Calculated properties

With LDA, we obtain for a 2D sheet of tetragonal Bi2OS2 (P4/nmm) (2-layer stack) (remark: doubtful: the k-points may have missed a band edge, or a crossing of bands) an electron affinity of 4.63 eV. Calculations on I substituting for S (next to 1 Pt and 2 Zr) in a sheet of ZrPtS2Se2 (25% I) with r2SCAN (remark: doubtful) yield an electron affinity of 5.33 eV. Calculations on a 2D sheet of Sn3GeC4 with SCAN yield an electron affinity of 3.30 eV. Calculations on the (001) facet of rock-salt aluminum nitride (slab thickness = 8.1 Å) with rVV10 yield an electron affinity of 2.00 eV. As measured, AlN (P63mc) has an electron affinity of 1.9 eV. With r2SCAN+rVV10, we obtain for a sheet of alpha-GeSe (Pnma) (1 layer) (remark: doubtful: it relaxed to a cell whose proportions differ from the given one's by over 8%) an electron affinity of 3.33 eV. In the lab, GeSe (Pnma) shows an electron affinity of 4.27 eV (ionisation energy less the band gap). With r2SCAN+D3(BJ), we obtain for a sheet of SbAsP2 (P1) (2 layers) (remark: doubtful) an electron affinity of 3.55 eV. Calculations on the (11-20) facet of rhombohedral Ca2PI (R-3m) (slab thickness = 12.9 Å) with AM05 yield an electron affinity of 1.83 eV. With PBEsol, we obtain for the (11-20) surface of GeSi3 (R3m) (11.6 Å film, hydrogen-capped) an electron affinity of 3.71 eV. With r2SCAN, we obtain for the (110) surface of ZrSSe (Imma) (5.3 Å film) an electron affinity of 4.59 eV. With r2SCAN, we obtain for the (001) facet of wolframite-type scandium niobate (slab thickness = 5.1 Å) an electron affinity of 3.86 eV. With PBEsol, we obtain for the (010) facet of orthorhombic aluminum niobate (AlNbO4) (Pnc2) (slab thickness = 9.2 Å) an electron affinity of 4.45 eV. With r2SCAN, we obtain for the (110) facet of orthorhombic SiGe (Imm2) (hydrogen-terminated film, 10.3 Å thick) an electron affinity of 3.57 eV. Calculations on the (11-20) facet of trigonal magnesium germanium nitride (MgGeN2) (P3m1) (slab thickness = 8.1 Å) with PBE yield an electron affinity of 4.23 eV. Calculations on the (11-20) surface of β-NaS (P63/mmc) (4.5 Å film) with r2SCAN yield an electron affinity of 1.79 eV. With HSE06@PBE, we obtain for the (100) facet of orthorhombic Ga2AlAs3 (Imm2) (slab thickness = 10.0 Å) an electron affinity of 4.04 eV. With LDA, we obtain for the (100) surface of PbSnSTe (Pmmn) (8.7 Å film) an electron affinity of 4.02 eV. With PBE+D4, we obtain for the (100) surface of Sr4As2O (I4/mmm) (4.9 Å film) an electron affinity of 1.84 eV. With PBE, we obtain for the (11-20) facet of trigonal GaAl2Sb3 (P3m1) (slab thickness = 8.7 Å) an electron affinity of 4.08 eV. Calculations on the (010) facet of monoclinic TaNbO5 (Cm) (slab thickness = 9.6 Å) with PBEsol yield an electron affinity of 4.09 eV. Calculations on a 2D sheet of InSb3Se3S3 with HSEsol (remark: doubtful) yield an electron affinity of 4.46 eV. Calculations on a sheet of In3Se2S (Cm) (1 layer) with HSE06@PBE yield an electron affinity of 4.10 eV. With HSE06, we obtain for a (110)-cut slab of Na2HgO2 (≈7-Å-thick layer) an electron affinity of 2.45 eV. With PBEsol, we obtain for the (0001) facet of α-quartz silica (slab thickness = 7.3 Å) an electron affinity of 4.87 eV. In experiments on SiO2 (amorphous), the electron affinity is 0.9 eV (298 K). With PBE, we obtain for the (010) facet of orthorhombic Al2GaAs3 (Imm2) (slab thickness = 6.1 Å) an electron affinity of 4.83 eV. Calculations on the (110) facet of chalcopyrite Ga2PAs (slab thickness = 5.9 Å) with r2SCAN yield an electron affinity of 4.90 eV. Calculations on a 2D sheet of BiSb3Se4Te2 with PBE yield an electron affinity of 4.77 eV. Calculations on a (10-10)-cut slab of aluminum arsenide (AlAs) (thickness ≈ 14 Å, N substituted for the outermost As) with PBE yield an electron affinity of 3.69 eV. Calculations on a sheet of O1-NiO2 (P-3m1) (3 layers) with r2SCAN+rVV10 yield an electron affinity of 7.11 eV. Calculations on the (11-20) facet of rhombohedral MgZn4S5 (R3m) (slab thickness = 7.6 Å) with LDA yield an electron affinity of 3.68 eV. Calculations on the (010) facet of monoclinic AgAlSSe (Cc) (slab thickness = 8.3 Å) with PBE yield an electron affinity of 3.98 eV. With HSE06+D3(BJ), we obtain for the (110) facet of indium antimonide (InSb) (slab thickness = 4.7 Å) an electron affinity of 3.53 eV. In experiments on the (110) surface of InSb (F-43m), the electron affinity is 4.59 eV (single crystal, (110) face, photoelectric threshold minus gap). With LDA, we obtain for a 2D sheet of Hf2S3Se an electron affinity of 5.38 eV.